First-principles data

| formula | symmetry | case | method | remark | result | measured |
|---|---|---|---|---|---|---|
| TiMo3C2N2 | P-3m1 | - | MACE-MPA-0 (machine-learned potential) | - | elastic stiffness c44 76.59 GPa; νH 0.349; polycrystalline longitudinal elastic wave velocity vl 7.914 km s⁻¹; transverse elastic wave velocity in the polycrystal 3.808 km s⁻¹; Debye temperature derived from elastic moduli 584.8 K | - |
| intermetallic LaPd2 | Fd-3m | - | DFT-PBEsol | - | lowest ω_opt(Γ) (< 0 if imaginary) 45.83 1/cm | - |
| calcium mercury zinc sulfide (CaHg2Zn2S5) | R3m | - | DFT-PBEsol | - | formation energy per atom -0.73 eV per atom | - |
| intermetallic RuPt5 | Cmmm | - | PET-OMat-S (machine-learned potential) | - | volume 15.3 Å^3/atom | - |
| potassium calcium zinc telluride (K2CaZn2Te4) | C2/m | - | DFT-PBEsol | - | CBM effective mass 0.35 m_e | - |
| SbTaO4 | I41/a | - | WC | - | lowest ω_opt(Γ) (< 0 if imaginary) 35.92 1/cm | - |
| ordered LiMgAl0.5Ga0.5O3 | C2 | - | HSE06+BSE | - | binding energy of the first direct exciton 0.584 eV; lowest dipole-allowed exciton energy 5.452 eV; RI at 589 nm (incl. excitons) 1.800 | - |
| sodium lithium molybdenum fluoride (NaLi2MoF6) | R-3 | - | DFT-r2SCAN | - | lowest ω_opt(Γ) (< 0 if imaginary) 115.6 1/cm | - |
| In3AsO4 | P63 | - | DFT-PBEsol | - | B0 15 GPa | - |
| silver zinc iodide (Ag2ZnI4) | P-42m | - | DFT-r2SCAN | without LO-TO splitting | highest Γ-point phonon frequency 171 1/cm | - |
| magnesium hafnium selenide (MgHfSe3) | R-3 | - | DFT-PBEsol | - | Debye temperature derived from elastic moduli 250.7 K | - |
| magnesium tantalum oxide (MgTa2O6) | C2/m | - | DFT-PBEsol | - | B0 117 GPa | MgTa2O6 (P42/mnm): bulk modulus = 205.8 GPa (powder, high-pressure synchrotron X-ray diffraction) |
| titanium vanadium tungsten nitride (Ti2VWN2) | P4mm | - | DFT-r2SCAN | - | formation energy per atom -0.59 eV per atom | - |
| Hf4C2AsTe | P-6m2 | - | SevenNet-l3i5 (machine-learned potential) | - | lowest ω_opt(Γ) (< 0 if imaginary) 47.89 1/cm | - |
| zirconium vanadium carbide (ZrV3C4) | Pmmm | - | DFT-r2SCAN | - | formation energy per atom -0.57 eV per atom | - |
| ordered GaAs0.6Sb0.4 | Imm2 | - | DFT-r2SCAN | - | a-axis lattice constant 4.146 Å; b lattice parameter 20.73 Å; unit cell dimension c 5.832 Å; ρ 5.412 g/cm^3; mean distance to the closest neighbouring atom 2.489 Å | - |
| GaAgPH | P3m1 | - | PET-MAD-S 1.6 (machine-learned potential) | - | lowest ω_opt(Γ) (< 0 if imaginary) -73.67 1/cm | - |
| cubic ZrMnF6 | Fm-3m | +1% (001) biaxial strain | DFT-HSE06 | - | calculated Eg 5.79 eV | - |
| Hf2Nb2Ga | I4/mmm | - | DFT-HSE06 | - | density of states N(E) averaged over approximately EF ± 0.2 eV 0.747 states/eV per atom | - |
| ZrSrSO6 | P312 | [11-20], [0001] shear strain component = +3.6% | DFT-PBEsol | without LO-TO splitting | highest Γ-point phonon frequency 738 1/cm | - |
| InAl2As2Bi | P3m1 | using the InAl2As2Sb cell parameters | DFT-r2SCAN | - | mean distance to the closest neighbouring atom 2.501 Å; average nearest-neighbor distance at the 4-coordinate Bi site 2.701 Å | - |
| TeSeO4 | Pmc21 | - | SCAN+rVV10 | doubtful: the cell and its end members may not have kept one structure | mixing energy relative to SeO2 and TeO2 in the Pmc21 structure -5.237 meV/atom | - |
| BaAl2Te2Se2 | Pnc2 | - | PBE0 | - | calculated Eg 3.76 eV | - |
| Mg2Zn3S2SeTe2 | Cm | - | DFT-r2SCAN | - | formation energy per atom -0.97 eV per atom | - |